| crystal | space group | case | experiment | method | result |
|---|---|---|---|---|---|
| Mg3TeSe2 | R3m | compare: mixture | - | DFT-LDA | LDA equilibrium volume 27.49 A^3/atom; E_f (LDA) -1.088 eV per atom |
| ScTaCo4Sn2 | #123 | - | - | DFT (r2SCAN) | maximum local moment m_max 1.22 Bohr magnetons; net magnetization 0.40 T; magnitude of the spin polarisation of the Fermi-level density of states 100 %; energy of the lowest non-ferromagnetic order relative to the ferromagnetic state 119 meV per magnetic atom |
| KHfO2F | P4/mmm | - | - | HSEsol | magnetization M 0.00 μB/atom |
| Na2AgInF7 | #74 | - | - | DFT (r2SCAN) | atomic volume 14.7 A^3/atom |
| Li3Tm | #225 | - | - | DFT (PBE) | formation energy from the elements 0.23 eV per atom |
| copper hydroxide fluoride | #19 | - | Cu(OH)F (P21/c): volume 9.87 Å³/atom (diffraction) | DFT (r2SCAN) | atomic volume 8.6 A^3/atom |
| La4Si2Bi | #139 | - | - | DFT (r2SCAN) | formation energy from the elements -0.65 eV per atom |
| W2OsB2 | #65 | spin polarization neglected | - | DFT (r2SCAN) | formation energy from the elements -0.17 eV per atom |
| alpha-moly disilicide | #139 | - | density 6.24 g/cm³ (C11, tetragonal, X-ray) | DFT (PBEsol) | density 6.35 g/cm³; density of states at the Fermi level 0.08 per eV per atom |
| KAlSe2 | #15 | - | - | r2SCANh | theoretical band gap Eg 3.74 eV |
| VMoB4 | #166 | - | - | DFT (r2SCAN) | magnetization M 0.00 μB/atom |
| V2Sb | #139 | double counting: fixed, kelvin: 600 | - | PBEsol+DMFT at 600 K with a fixed double counting, paramagnetic | energy gap from paramagnetic DMFT 0.0 eV; DFT+DMFT mass enhancement factor 1.7; γ_DMFT per f.u. 9.4 mJ/(mol K²); largest long-lived local moment along one axis in paramagnetic DMFT 0.7 Bohr magnetons; maximum root-mean-square z component of the instantaneous local moment in DMFT 2.08 Bohr magnetons |
| LuOs2B2 | #43 | spin polarization neglected | - | DFT (r2SCAN) | density 13.55 g/cm³; atomisation energy per atom 7.10 eV per atom; density of states at the Fermi level 0.28 per eV per atom |
| TlAsO3 | #148 | - | - | DFT (r2SCAN) | atomic volume 16.8 A^3/atom |
| KCaCo4As4 | #123 | spin polarization neglected | - | DFT (r2SCAN) | formation energy from the elements -0.46 eV per atom |
| MgCoSi | Cmcm | - | - | DFT (r2SCAN) | atomic volume 13.1 A^3/atom |
| MnCoSi2 | P21 | - | - | r2SCAN+rVV10 | magnetization M 0.51 μB/atom |
| FeScO3 | #62 | - | - | r2SCAN+rVV10 | atomic volume 11.0 A^3/atom |
| CuMnF4 | #14 | - | - | r2SCAN+U | maximum local moment m_max 4.23 Bohr magnetons; net magnetization 0.69 T |
| Cs2AgBiF6 | Fm-3m | - | - | hybrid DFT (HSE06) | magnetization M 0.00 μB/atom |
| GdO(OH) | Pmn21 | compare: structure | - | RPBE against the same structure | RPBE energy relative to the lower-energy structure reported for its trial 36 meV atom⁻¹ |
| tin(II) fluoride | #92 | - | SnF2 (P212121): volume 18.11 Å³/atom (diffraction) | hybrid DFT (HSE06) | atomic volume 20.3 A^3/atom |
| K2ZnS2 | Ibam | - | - | r2SCAN+rVV10 | density 2.69 g/cm³; E_compound − E_competing phases -46 meV atom⁻¹; atomisation energy per atom 3.21 eV per atom |
| caesium hexafluorophosphate | #148 | - | - | DFT (r2SCAN) | density 3.59 g/cm³; E_compound − E_competing phases -229 meV atom⁻¹; atomisation energy per atom 4.18 eV per atom |
| RhZr3Te2 | P4mm | - | - | rev-vdW-DF2 | atomic volume 22.8 A^3/atom |
| Ni2Pd3Cl10 | C2/m | - | - | r2SCAN+U+rVV10 | atomic volume 21.1 A^3/atom |
| VCo3Ni | #8 | - | - | DFT (r2SCAN) | formation energy from the elements -0.04 eV per atom |
| BaLaZnOsO6 | #146 | - | - | DFT (r2SCAN) | atomic volume 12.9 A^3/atom |
| CaLaCuO4 | #107 | spin polarization neglected | - | DFT (r2SCAN) | density 5.83 g/cm³; atomisation energy per atom 5.52 eV per atom; density of states at the Fermi level 0.252 per eV per atom |
| Cs2AgNiF6 | #139 | - | - | r2SCAN+U | density 5.54 g/cm³ |
| Cs2PbSnI6 | P-3m1 | - | - | hybrid DFT (HSE06) | magnetization M 0.00 μB/atom |
| Na2CuPS4 | #121 | - | - | r2SCAN+rVV10 | magnetization M 0.00 μB/atom |